{"compound": "orthorhombic Pb2ZrSnO6", "space_group": "#25", "system": "+1.5% uniaxial strain along [100]", "method": "r²SCAN", "length of lattice vector a [Å]": 4.199, "lattice parameter b [Å]": 5.797, "c [Å]": 5.893, "density [g/cm3]": 8.338, "mean distance to the closest neighbouring atom [Å]": 2.113, "minimum first-shell distance around Zr [Å]": 2.033}
{"compound": "trigonal Ga3P2As", "space_group": "#156", "method": "GGA-PBEsol", "density [g/cm3]": 4.580, "mean distance to the closest neighbouring atom [Å]": 2.367, "length of lattice vector a [Å]": 3.897, "c [Å]": 9.540, "⟨d⟩ from the Ga site to its 4 NNs [Å]": 2.386}
{"compound": "trigonal Sc2InN3", "space_group": "#164", "method": "GGA-PBEsol", "remark": "doubtful: it includes the strain energy of another functional's geometry", "relative energy taking the C2/m atomic ordering with 50% unlike-species pairs as zero [meV atom⁻¹]": -10.94}
{"compound": "orthorhombic Fe2PtPd", "space_group": "#47", "method": "PW91", "magnetic moment [μ_B/atom]": 1.62}
{"compound": "Li3Zn", "space_group": "Fm-3m", "system": "on the lattice of Li3Au", "method": "GGA-PBEsol", "C44 [GPa]": 24.73, "Poisson's ratio (Voigt–Reuss–Hill average)": 0.348}
{"compound": "tetragonal SnSi2", "space_group": "#119", "system": "+1.6% biaxial strain in the (110) plane", "method": "DFT-LDA", "remark": "without LO-TO splitting", "highest phonon wavenumber at q = 0 (without LO–TO splitting) [1/cm]": 442}
{"compound": "monoclinic PdAu4", "space_group": "#12", "system": "+3% biaxial strain in the (010) plane", "method": "GGA-PBEsol", "d_max from Pd to its first coordination shell [Å]": 2.961, "strain component in the direction normal to (010) [%]": -3.959}
{"compound": "spinel CdCr2S4", "space_group": "#227", "system": "+1.5% biaxial strain in the (001) plane", "method": "GGA-PBE", "calculated energy band gap [eV]": 0.53, "measured": "unstrained CdCr2S4 (spinel, Fd-3m): optical gap 1.6 eV (300 K, approximate)"}
{"compound": "rhombohedral ScIn2GaO6", "space_group": "#146", "method": "GGA-PBEsol", "formation energy [eV atom⁻¹]": -2.19}
{"compound": "H2PbNi2As2O10", "space_group": "C2/m", "method": "PET-OMat-S (machine-learned potential)", "remark": "not the ground state", "bulk modulus B [GPa]": 77}
{"compound": "rhombohedral ordered Ge0.125Si0.875", "space_group": "#160", "method": "CHGNet 0.3.0 (machine-learned potential)", "mean atomic volume [A^3/atom]": 20.8}
{"compound": "trigonal CdZn2S3", "space_group": "#156", "system": "-0.8% biaxial strain in the (0001) plane", "method": "mBJ", "CBM effective mass [m_e]": 0.28}
{"compound": "tetragonal CuSnO2", "space_group": "#99", "system": "+4.5% uniaxial strain along [001]", "method": "WC", "electronic density of states near the Fermi level (within about 0.2 eV) [states/eV per atom]": 0.409, "average Fermi velocity [10⁵ m/s]": 3.394}
{"compound": "orthorhombic Al2B2N3P", "space_group": "#25", "system": "at 2 GPa", "method": "rev-vdW-DF2", "CBM effective mass [m_e]": 0.42}
{"compound": "tetragonal AlAsS2Se2", "space_group": "#81", "system": "-2% uniaxial strain along [110]", "method": "PBE+D3(BJ)", "strain energy per atom [meV atom⁻¹]": 0.269, "axial stress under uniaxial loading (tensile positive) [GPa]": -0.153}
{"compound": "monoclinic Nb2TiVS8", "space_group": "#8", "system": "+3% biaxial strain in the (001) plane, other dimensions held", "method": "GGA-PBEsol", "mean distance to the closest neighbouring atom [Å]": 2.335, "minimum first-shell distance around Ti [Å]": 2.276, "d_max from Ti to its first coordination shell [Å]": 2.528}
{"compound": "monoclinic ZrS2", "space_group": "#14", "system": "+0.8% biaxial strain in the (010) plane", "method": "GFN1-xTB (tight binding)", "mean atomic volume [A^3/atom]": 21.3}
{"compound": "tetragonal PdAu", "space_group": "#129", "method": "r²SCAN", "length of lattice vector a [Å]": 2.840, "c [Å]": 8.060, "density [g/cm3]": 15.50, "mean distance to the closest neighbouring atom [Å]": 2.804}
{"compound": "cubic ZnSe", "system": "-1.5% biaxial strain in the (110) plane", "method": "Stillinger-Weber (force field)", "strain energy per atom [meV atom⁻¹]": 3.443, "average of the two in-plane principal stresses (tension taken as positive) [GPa]": -1.646}
{"compound": "rhombohedral ordered W0.75Mo0.25", "space_group": "#166", "method": "PET-OMat-S (machine-learned potential)", "formation energy [eV atom⁻¹]": -0.01}
{"compound": "monoclinic ordered W0.25Mo0.75Te2", "space_group": "#6", "system": "+2% uniaxial strain along [010]", "method": "PBE+D3(BJ)", "mean atomic volume [A^3/atom]": 24.6}
{"compound": "InAl3O6", "space_group": "R3", "system": "+2% biaxial strain in the (0001) plane", "method": "HSE06@PBE", "calculated Eg^dir [eV]": 5.150}
{"compound": "hexagonal ordered BaHfSe1.5Te1.5", "space_group": "#187", "system": "at 3 GPa", "method": "GGA-PBE", "length of lattice vector a [Å]": 7.368, "c [Å]": 6.361, "density [g/cm3]": 6.947, "mean distance to the closest neighbouring atom [Å]": 2.921, "minimum first-shell distance around Hf [Å]": 2.664, "d_max from Hf to its first coordination shell [Å]": 3.318}
{"compound": "trigonal Ge2V2Te5", "space_group": "#164", "system": "+3% shear strain between [1-100] and [11-20]", "method": "rVV10", "magnetic moment [μ_B/atom]": 0.45}
{"compound": "orthorhombic ordered W0.5Mo0.5O3", "space_group": "#35", "method": "GGA-PBE", "length of lattice vector a [Å]": 10.80, "lattice parameter b [Å]": 10.83, "c [Å]": 3.945, "density [g/cm3]": 5.409, "mean distance to the closest neighbouring atom [Å]": 1.784}
{"compound": "cubic Ag2Cu3Se4", "space_group": "#215", "system": "+1.6% biaxial strain in the (001) plane, other dimensions held", "method": "SevenNet-l3i5 (machine-learned potential)", "strain energy per atom [meV atom⁻¹]": 3.653, "average of the two in-plane principal stresses (tension taken as positive) [GPa]": 1.570}
{"compound": "orthorhombic ordered In0.25Ga0.25Al0.5P0.25As0.75", "space_group": "#38", "method": "HSE06@PBE", "calculated Eg^dir [eV]": 1.226}
{"compound": "trigonal Sn2GeC", "space_group": "#156", "method": "GGA-PBEsol", "electronic density of states near the Fermi level (within about 0.2 eV) [states/eV per atom]": 0.269, "average Fermi velocity [10⁵ m/s]": 4.483}
{"compound": "Ba3Ti2ZrO9", "space_group": "Cmmm", "system": "-0.8% biaxial strain in the (001) plane", "method": "rigid-ion Morse (force field)", "strain energy per atom [meV atom⁻¹]": 1.671, "average of the two in-plane principal stresses (tension taken as positive) [GPa]": -2.527}
{"compound": "hexagonal AlN", "space_group": "#194", "method": "DFT-LDA", "ΔE relative to the WZ phase [meV atom⁻¹]": 266.1}
{"compound": "Li2SnBr4Cl2", "space_group": "I4/mmm", "method": "AM05", "remark": "without LO-TO splitting", "highest phonon wavenumber at q = 0 (without LO–TO splitting) [1/cm]": 309}
{"compound": "anti-NiAs-type NbN", "method": "GGA-PBE", "bulk modulus B [GPa]": 306, "measured": "NbN (hexagonal epsilon-NbN, P63/mmc): bulk modulus 373.3 GPa (ceramic, 300 K, ultrasonic interferometry)"}